| Crystal | Space group | System | Functional | Remark | Result | experimental value |
|---|---|---|---|---|---|---|
| MgCdSn4O6 | Pm | +2% biaxial strain in the (001) plane | MACE-MPA-0+D3(BJ) (machine-learned potential) | - | average volume per atom 17.7 Å³ per atom | - |
| C28H12F4N4O2S2 | P-1, No. 2 | at 1 GPa | r2SCAN+D3(BJ)-ATM | doubtful | hole effective mass (harmonic mean over directions) 1.295 m₀ | - |
| GeSiC | Ima2, No. 46 | - | HSE06 | - | electronic DOS in a window of about ±0.2 eV centered on the Fermi energy 0.293 states/eV per atom | - |
| LuBiC3N6 | R3, No. 146 | -2% biaxial strain in the (0001) plane | PBEsol | - | calculated smallest valence-to-conduction band gap at the same k-point 2.751 eV | - |
| NaAlSe2 | I4/mcm | - | PBEsol+D3(BJ) | - | elastic stiffness coefficient c33 128.2 GPa; elastic stiffness coefficient c44 19.21 GPa; νH 0.279 | - |
| Mg4Pt2GaGe | P-6m2 | - | mBEEF | - | power reflection coefficient at 589 nm 56.04 %; index of refraction n for 589 nm light 2.966; k at 589 nm 3.355; index of refraction n for 193 nm light 1.363; k at 193 nm 1.792 | - |
| GeSn6C | R3m, No. 160 | - | MS-PBEl | - | electronic DOS in a window of about ±0.2 eV centered on the Fermi energy 0.294 states/eV per atom | - |
| hexagonal barium difluoride | - | at 12 GPa | HSE06 | - | calculated smallest valence-to-conduction band gap at the same k-point 8.038 eV; hole effective mass (harmonic mean over directions) 1.944 m₀; median optical excitation energy 15.68 eV | BaF2 (Fm-3m) at ambient pressure: smallest direct gap = 11.0 eV (far-UV reflectance) |